Simulation summary

PBEsol gives SnGeS3Se in P1 a computed energy band gap of 1.72 eV. PBEsol predicts that Sc4InN5 in Immm (+1.5% biaxial strain in the (100) plane) has a computed energy band gap of 0.46 eV. HSE06@PBE gives orthorhombic Mg2Zn2S3Se in Amm2 (+1% biaxial strain in the (100) plane) a computed energy band gap of 2.98 eV. PBEsol gives Zr4CN2 in I4/mmm (+2% uniaxial strain along [110]) a computed energy band gap of 0.00 eV. PBEsol predicts that ScIn2BN4 in C2/m has a computed energy band gap of 0.38 eV. GW (G0W0@PBEsol) gives rhombohedral MgZnO2 in R-3m (-2% uniaxial strain along [0001]) a computed energy band gap of 4.69 eV. Measurements on Mg0.5Zn0.5O (alloy) find a band gap of 4.5 eV (film, metastable solid solution). SCAN gives laitakarite (Bi4Se3) a computed energy band gap of 0.00 eV. revPBE predicts that rhombohedral Li2TaNbO6 in R3 has a computed energy band gap of 3.52 eV. GW (G0W0@PBE) predicts that hexagonal Li3Bi (trilithium bismuthide) in P6_3/mmc (-2.4% uniaxial strain along [0001]) has a computed energy band gap of 0.86 eV. Experimentally, unstrained Li3Bi (Fm-3m) has a band gap of 0.7 eV (thermal gap). HSE06@PBE predicts that monoclinic CdSiO3 (cadmium metasilicate) in C2/m has a computed energy band gap of 3.50 eV. When CdSiO3 (P21/c) is measured, the band gap is 5.1 eV (powder, 10 K, synchrotron UV-VUV luminescence excitation edge). PBE0@PBE predicts that rhombohedral LiBS2 (lithium metathioborate) in R3m (at 4 GPa) has a computed energy band gap of 2.53 eV. rSCAN gives Ta3Te4 in P63/m a computed energy band gap of 0.00 eV. LDA predicts that NiNbSi2 in Pmmm has a computed energy band gap of 0.00 eV. LDA gives cubic hafnium(IV) oxide in Fm-3m a computed energy band gap of 3.81 eV. Experiment gives HfO2 (monoclinic, P21/c) a band gap of 5.8 eV. HSE06 gives hexagonal In2GaAlO6 in P-6m2 (+2% biaxial strain in the (0001) plane, other dimensions held) a computed energy band gap of 2.89 eV. HSE06@PBE predicts that monoclinic GeSiN2O in Cm has a computed energy band gap of 5.15 eV. HSE06 predicts that monoclinic ZrVSe4 in Pc (-3.6% biaxial strain in the (001) plane, other dimensions held) has a computed energy band gap of 0.00 eV. LDA gives monoclinic SeS2 (selenium disulphide) in C2 (+2% biaxial strain in the (010) plane, other dimensions held) a computed energy band gap of 0.76 eV. PBE predicts that cubic PtTl4 in Im-3m (at 3 GPa) has a computed energy band gap of 0.00 eV. HSE06 predicts that monoclinic MgTiO3 (magnesium titanium trioxide) in Cm has a computed energy band gap of 4.09 eV. Experiment gives MgTiO3 (R-3) a band gap of 3.7 eV (298 K). r2SCAN+rVV10 predicts that TiNi4Al in F-43m has a computed energy band gap of 0.00 eV. GW (G0W0@PBEsol) gives rhombohedral Tl3SbS3 in R3m a computed energy band gap of 1.68 eV. Experimentally, it has a band gap of 1.48 eV (direct). HSE03 gives tetragonal MnSe (manganese monoselenide) in I-4m2 a computed energy band gap of 3.00 eV. Experiment gives MnSe (NaCl type, Fm-3m) a band gap of 2.5 eV. r2SCAN gives La2ScLuO6 in Pm a computed energy band gap of 3.93 eV.